## hexagonal Li₃Ge (space group P6₃/mmc)
DFT-PBE results
atomic volume: 17.1 A^3/atom

## monoclinic Li₃Ni₄Al₃O₁₀ (space group P2/m)
r2SCAN+U results
atomic volume: 8.5 A^3/atom

## monoclinic Eu₃Ga₂As₄ (space group C2/c)
DFT-PBE results
atomic volume: 26.0 A^3/atom

## tetragonal Lu₂InAl₂ (space group P4/mbm)
DFT-r2SCAN results
atomic volume: 22.1 A^3/atom

## HfRu7B (space group Pmma)
DFT-r2SCAN results
atomic volume: 13.6 A^3/atom

## rhombohedral Cr₂RhVS₆ (space group R3̄)
r2SCAN+rVV10 results
atomic volume: 17.0 A^3/atom

## monoclinic BaTe₂O₇ (space group P2/c)
DFT-r2SCAN results
atomic volume: 14.4 A^3/atom

## monoclinic Na₂LiFeF₆ (space group P2₁/c)
r2SCAN+U results
atomic volume: 11.1 A^3/atom

## Co4Zn (space group P41212)
DFT-r2SCAN results
atomic volume: 11.4 A^3/atom

## trigonal HfVW (space group P3m1)
DFT-PBE results
atomic volume: 17.4 A^3/atom

## tetragonal Mn₅FeO₈ (space group I4̄m2)
DFT-r2SCAN results
atomic volume: 10.9 A^3/atom

## tetragonal CrHS₂ (space group I4₁md)
DFT-PBE results
atomic volume: 16.4 A^3/atom

## rhombohedral MgZnPt₂O₆ (space group R3)
DFT-r2SCAN results
atomic volume: 10.8 A^3/atom

## cubic AcIr₂ (space group Fd3̄m)
DFT-r2SCAN results
atomic volume: 20.1 A^3/atom

## monoclinic Na₃NiCoMnO₆ (space group Cm)
r2SCAN+U results
atomic volume: 9.8 A^3/atom

## LaBiOTe2 (space group R-3m)
r2SCAN+rVV10 results
atomic volume: 28.7 A^3/atom

## tetragonal Rb₂MgFeF₆ (space group I4/mmm)
DFT-r2SCAN results
atomic volume: 13.9 A^3/atom

## hexagonal LiTcIr₂ (space group P6̄m2)
DFT-r2SCAN results
atomic volume: 13.9 A^3/atom

## triclinic Cs₃CoO₃(O₂) (space group P1̄)
r2SCAN+U results
atomic volume: 22.3 A^3/atom

## orthorhombic WIrB₄ (space group Pmmn), non-spin-polarized
DFT-r2SCAN results
atomic volume: 9.3 A^3/atom

## HfRu2Be3 (space group P6/mmm)
DFT-PBE results
atomic volume: 12.8 A^3/atom

## Eu4MnS5 (space group I4/m)
DFT-PBE results
atomic volume: 23.5 A^3/atom

## La2NiRhO6 (space group P21/c)
DFT-HSE06 results
atomic volume: 12.2 A^3/atom

## monoclinic Li₂CuO₂ (space group P2₁/c)
r2SCAN+rVV10 results
atomic volume: 8.5 A^3/atom
experiment: Li2CuO2 (Immm): volume = 9.62 Å³/atom (diffraction)